Simulation summary

In2GaAlP4 [I-4] / PBE0@PBE / calculated band gap Eg 2.94 eV; vs expt.: Al0.25Ga0.25In0.5P (alloy, F-43m): band gap 2.25 eV (disordered alloy, at direct-indirect crossover composition)
hexagonal SrO [No. 194] / B3PW91 / calculated band gap Eg 4.86 eV; vs expt.: SrO (phase not stated): band gap 5.7 eV (indirect, approximate)
ZnAuAlO4 [R3m] / DFT (PBEsol) / calculated band gap Eg 0.00 eV
trigonal Mo2SSe2Te [No. 156], biaxially strained by +1% in the (0001) plane / LDA (VWN) / calculated band gap Eg 0.28 eV
cubic BP / BLYP / calculated band gap Eg 1.56 eV; vs expt.: band gap 2.0 eV (zinc blende)
rocksalt MgS, +2.25% equibiaxial strain in (111), other strain components zero / TASK / calculated band gap Eg 4.91 eV
Fe3CoNi8 [P2/m], +0.75% uniaxial strain along [001] / DFT (PBE) / calculated band gap Eg 0.00 eV
tetragonal Sr2TiNbO6 [No. 123], +2.4% equibiaxial strain in (100), other strain components zero / LAK / calculated band gap Eg 0.00 eV
monoclinic TiPtS4 [No. 10] / DFT-LDA / calculated band gap Eg 0.15 eV
monoclinic CSiO4 [No. 5] / PBE+U / calculated band gap Eg 6.05 eV
hexagonal Cd2Bi [No. 194] / DFT (PBEsol) / calculated band gap Eg 0.00 eV
Al2PSb [R3m] / GW (G0W0 from PBE) / calculated band gap Eg 1.22 eV
Sr2GaNbN4 [P4mm] / DFT (PBE) / calculated band gap Eg 0.37 eV
rhombohedral Li2TaNbO6 [No. 146] / DFT (PBEsol) / calculated band gap Eg 3.49 eV
diamond (C) / GW (G0W0 from PBE) / calculated band gap Eg 5.49 eV; vs expt.: band gap 5.6 eV (diamond, 0 K)
monoclinic Sr2HfSnO6 [No. 12] / DFT (PBEsol) / calculated band gap Eg 3.74 eV
Zr2MoRu3Si3 [Amm2], +1.5% biaxial strain in the (001) plane, other dimensions held / DFT (PBEsol) / calculated band gap Eg 0.00 eV
ScGe2SbS5, sheet, uniaxial Δa/a0 = +2%, with a the shortest lattice vector / HSE06 hybrid DFT / calculated band gap Eg 1.18 eV
tetragonal ordered Cd0.5Hg0.5Se [No. 115], biaxially strained by +1% in the (001) plane / DFT (PBE) / calculated band gap Eg 0.00 eV
trigonal Sc2GaN3 [No. 164], +1% equibiaxial strain in (0001), other strain components zero / GW (G0W0 from PBE) / calculated band gap Eg 1.74 eV
B5N2P3 [Imm2], +3% biaxial strain in the (010) plane / HSE06@PBE / calculated band gap Eg 1.61 eV
tetragonal Sr2MnO4 [No. 139] / DFT (PBEsol) / calculated band gap Eg 0.59 eV
SrTiO3 [P4mm] / GW (G0W0 from PBE) / calculated band gap Eg 3.39 eV; vs expt.: SrTiO3 (perovskite, Pm-3m): band gap 3.3 eV
tetragonal CoAl4 [No. 87] / DFT (PBEsol) / calculated band gap Eg 0.00 eV
rhombohedral CsGeBr3 / GW (G0W0 from PBE) / calculated band gap Eg 2.67 eV
Sn2CO2 [I-4m2], at 6 GPa / rSCAN / calculated band gap Eg 0.88 eV
trigonal In2AlN3 [No. 156] / r2SCAN meta-GGA / calculated band gap Eg 0.45 eV
trigonal ZrSnO4 [No. 164], biaxially strained by -0.75% in the (0001) plane / HSE06@PBE / calculated band gap Eg 3.77 eV
HfZrTi2O8 [C222] / DFT (PBE) / calculated band gap Eg 2.30 eV
tetragonal ordered Hf0.25Zr0.75S2 [No. 115] / PBE0 / calculated band gap Eg 2.34 eV
pyrite-type RuS2 [No. 205], starting from the P1 structure / r²SCAN+D3(BJ) / calculated band gap Eg 0.89 eV; vs expt.: band gap 1.3 eV
InP, +2.4% [001] uniaxial strain, lateral dimensions fixed / GW (G0W0 from PBE) / calculated band gap Eg 0.97 eV; vs expt.: unstrained InP (F-43m): band gap 1.34 eV (298 K)